First-principles data

We ran optB86b-vdW on B1 scandium monosulfide (remark: without LO-TO splitting) and found that its top optical phonon is 320 cm⁻¹.

We ran CHGNet 0.3.0 (machine-learned potential) on HfTaPt10 (C2/m, monoclinic) (-3% equibiaxial strain in (001)) (remark: without LO-TO splitting) and found that its top optical phonon is 145 cm⁻¹.

We ran PET-MAD-S 1.6 (machine-learned potential) on Bi2O2Te (bismuth oxytelluride) (I4/mmm, tetragonal) (+3% uniaxial deformation along [001], cell otherwise fixed) (remark: without LO-TO splitting) and found that its top optical phonon is 390 cm⁻¹.

We ran HSE06 on TiAuZnGa (Pmmm) (remark: without LO-TO splitting) and found that its top optical phonon is 270 cm⁻¹.

When K2ZrRuO6 (Amm2, orthorhombic) is calculated with PBEsol (remark: without LO-TO splitting), the top optical phonon is 804 cm⁻¹.

When Ir4NiPd3Si4 (I-42m, tetragonal) is calculated with r²SCAN (remark: without LO-TO splitting), the top optical phonon is 466 cm⁻¹.

When CoPt3 (I4/mmm) is calculated with PBEsol (remark: without LO-TO splitting), the top optical phonon is 204 cm⁻¹.

We ran HSE03 on NiAs-type SnCu (P63/mmc) (+1.2% biaxial strain in the (10-10) plane) (remark: without LO-TO splitting) and found that its top optical phonon is 210 cm⁻¹.

We ran HSE06 on MgZr3N (Pmmm) (-3.6% uniaxial strain along [100]) (remark: without LO-TO splitting) and found that its top optical phonon is 630 cm⁻¹.

When HgTe (P3221) is calculated with PBEsol (remark: without LO-TO splitting), the top optical phonon is 165 cm⁻¹. When HgTe (zinc blende, F-43m) is measured, the highest zone-centre phonon is 116 cm⁻¹ (film, 1.5 K, resonant Raman scattering).

When Nb4WC2N3 (P-6m2, hexagonal) is calculated with MACE-MPA-0 (machine-learned potential) (remark: without LO-TO splitting), the top optical phonon is 603 cm⁻¹.

We ran HSE06 on Pt2AgAu (P2/m, monoclinic) (+2% equibiaxial strain in (001)) (remark: without LO-TO splitting) and found that its top optical phonon is 185 cm⁻¹.

We ran r2SCAN+D3(BJ) on Sr3Bi2O4Te2 (R-3m) (remark: without LO-TO splitting) and found that its top optical phonon is 408 cm⁻¹.

We ran SevenNet-0 (machine-learned potential) on B6N5P (Pmm2, orthorhombic) (remark: without LO-TO splitting) and found that its top optical phonon is 1072 cm⁻¹.

We ran PBEsol on BaP (C2/m, monoclinic) (remark: without LO-TO splitting) and found that its top optical phonon is 412 cm⁻¹.

We ran HISS+SOC on CaB2HfO6 (R-3c, rhombohedral) (remark: without LO-TO splitting) and found that its top optical phonon is 1305 cm⁻¹.

When MnPd7 (Fm-3m) (on the lattice of MnFe7) is calculated with HSE06 (remark: without LO-TO splitting), the top optical phonon is 305 cm⁻¹.

We ran HSE06 on Ta4CoSi (I422, tetragonal) (+1.6% [110] uniaxial strain) (remark: without LO-TO splitting) and found that its top optical phonon is 435 cm⁻¹.

When CaMg2Ag2 (I4/mmm) (-1% biaxial strain in the (100) plane) is calculated with HSE06 (remark: doubtful: the k-mesh, or the interpolation on it, may be too coarse; without LO-TO splitting), the top optical phonon is 263 cm⁻¹.

We ran SG4 on CdMgSSe (Pmm2, orthorhombic) (remark: without LO-TO splitting) and found that its top optical phonon is 334 cm⁻¹.

When TiAgSn (F-43m, cubic) is calculated with PET-OMat-S (machine-learned potential) (remark: not the ground state; without LO-TO splitting), the top optical phonon is 192 cm⁻¹.

When Ba3Bi2O8 (R-3m, rhombohedral) is calculated with MACE-MPA-0 (machine-learned potential) (remark: without LO-TO splitting), the top optical phonon is 629 cm⁻¹.

When Sc4In2AlN7 (R3m, rhombohedral) is calculated with PET-MAD-S 1.6+D3(BJ) (machine-learned potential) (remark: without LO-TO splitting), the top optical phonon is 702 cm⁻¹.

We ran PBEsol on WVC2 (Amm2, orthorhombic) (remark: without LO-TO splitting) and found that its top optical phonon is 764 cm⁻¹.

We ran PBEsol on Y2Ir3Zn (R-3m, rhombohedral) (remark: without LO-TO splitting) and found that its top optical phonon is 285 cm⁻¹.

We ran PET-MAD-S 1.6 (machine-learned potential) on TlAt (thallium astatide) (Fm-3m, cubic) (remark: without LO-TO splitting) and found that its top optical phonon is 38 cm⁻¹.

When LiLuPdSn (F-43m, cubic) is calculated with LDA (remark: without LO-TO splitting), the top optical phonon is 350 cm⁻¹.

We ran r²SCAN on BiSeO (I4/mmm) (at 2 GPa) (remark: without LO-TO splitting) and found that its top optical phonon is 408 cm⁻¹.

We ran rigid-ion Morse (force field) on SnGe2O6 (Ima2, orthorhombic) (remark: doubtful: it relaxed to a cell whose proportions differ from the given one's by over 8%; without LO-TO splitting) and found that its top optical phonon is 995 cm⁻¹.

We ran Stillinger-Weber (force field) on Hg4SSe2Te (Pmm2, orthorhombic) (remark: without LO-TO splitting) and found that its top optical phonon is 333 cm⁻¹.

When MgZn3SSe3 (Cm, monoclinic) is calculated with r²SCAN (remark: without LO-TO splitting), the top optical phonon is 341 cm⁻¹.

We ran HSE06 on HfCuSn (P4/nmm) (remark: without LO-TO splitting) and found that its top optical phonon is 207 cm⁻¹.